monoclinic Sc2TaNbRu4Si4 (Pm, no. 6)
functional: r2SCAN
atomic volume: 15 Å^3/atom

Cd2TeS (P4/mmm)
functional: PBEsol
atomic volume: 23 Å^3/atom

tetragonal HfNbO4 (P-4m2, no. 115)
functional: PBEsol
atomic volume: 11 Å^3/atom

diamond cubic Si (Fd-3m, no. 227)
functional: LDA
atomic volume: 20 Å^3/atom
measured: volume = 20.02 Å³/atom (diffraction)

trigonal LaLuO3 (P3m1, no. 156)
functional: SevenNet-l3i5 (machine-learned potential)
atomic volume: 15 Å^3/atom

monoclinic WGeSi (C2/m, no. 12)
functional: PBEsol
atomic volume: 14 Å^3/atom

cubic ordered Si0.75Ge0.25C (P-43m, no. 215)
functional: PBE
atomic volume: 11 Å^3/atom

SnPt2S6 (P-31m)
functional: r2SCAN+D3(BJ)
atomic volume: 21 Å^3/atom

trigonal ordered Cd0.5Hg0.5Te (P3m1, no. 156)
functional: PET-MAD-S 1.6 (machine-learned potential)
atomic volume: 35 Å^3/atom

orthorhombic Ru2Si (Pnma, no. 62)
functional: PBEsol
atomic volume: 13 Å^3/atom

rhombohedral Sb2S3 (R-3m, no. 166)
functional: LDA
atomic volume: 23 Å^3/atom
measured: Sb2S3 (Pnma): volume = 24.37 Å³/atom (diffraction)

MgAl5 (C2/m)
functional: PBEsol
atomic volume: 17 Å^3/atom